Simulation summary

* MgZnRh4O8 [F-43m]: DFT-PBEsol a 8.545 Å, D$_{calc}$ 6.700 g/cm3, average nearest-neighbor distance ⟨d$_{NN}$⟩ 2.016 Å
* montroydite (HgO) [Pnma]: PBE+D3(BJ) (remark: doubtful) effective mass of electrons 1.25 m₀
* SiC [P63mc], -0.8% biaxial strain in the (0001) plane: DFT-PBE effective mass of electrons 0.42 m₀ [expt.: unstrained SiC (α, P63mc): electron mass = 0.6 m_e (averaged effective mass)]
* W3TaS7Se [P3m1], on the lattice of W3VS7Se: PBE+D3(BJ) computed band gap 0.0 eV
* ordered Sn$_{0.5}$Si$_{0.5}$O$_2$ [Cc]: SevenNet-0 (machine-learned potential) formation energy per atom -2.1 eV atom⁻¹
* PtAl2 [Fm-3m], on the lattice of PtIn2: DFT-PBE (remark: without LO-TO splitting) highest-frequency Γ mode without LO–TO splitting 156 cm⁻¹
* Sc$_5$Y$_2$N$_7$ [R$\bar{3}$m], (0001) plane strained biaxially by +2%: DFT (LDA) cell volume per atom 12 Å^3/atom
* NbCrS$_2$Se$_2$ [P3m1]: rev-vdW-DF2 formation energy per atom -0.8 eV atom⁻¹
* SrBaOSe [P4/mmm], cell parameters taken from BaSrOS: HSE06@PBE computed direct gap E$_g$,dir 3.155 eV
* SnCdO$_2$ [P4mm], under 1 GPa pressure: CHGNet 0.3.0+D3(BJ) (machine-learned potential) (remark: doubtful: it relaxed to a cell whose proportions differ from the given one's by over 8%; without LO-TO splitting) highest-frequency Γ mode without LO–TO splitting 354 cm⁻¹
* AgCoAl [I4mm], +4.5% biaxial strain in the (001) plane, other dimensions held: DFT-PBEsol average nearest-neighbor distance ⟨d$_{NN}$⟩ 2.550 Å, d$_{min}$(Co–first shell) 2.430 Å, largest Co–ligand distance in the first coordination shell 2.430 Å
* rutile GeO2 [P42/mnm]: GW (G0W0 from PBE) computed band gap 3.1 eV [expt.: band gap = 4.68 eV (rutile, 10 K, optical absorption)]
* MoSeTe [P$\bar{6}$m2]: HSE06@PBE computed band gap 1.1 eV
* WS$_2$ [P6$_3$/mmc], +3% [1$\bar{1}$00] uniaxial strain: GFN1-xTB (tight binding) (remark: without LO-TO splitting) highest-frequency Γ mode without LO–TO splitting 442 cm⁻¹ [expt.: WS2 (P63/mmc): highest zone-centre phonon = 438 cm⁻¹ (at 300 K, by infrared reflectance, on a pressed pellet)]
* ordered Ge$_2$PBr$_{0.5}$Cl$_{0.5}$, free-standing 2D crystal, in-plane uniaxial ε = +6%, ⊥ shortest lattice translation, other dimensions kept constant: DFT (LDA) (remark: doubtful) ionization energy 5.6 eV
* PtSnS$_4$ [P3m1], (0001) plane strained biaxially by +0.8%: PBE+D3(BJ) total (electronic + ionic) dielectric constant 15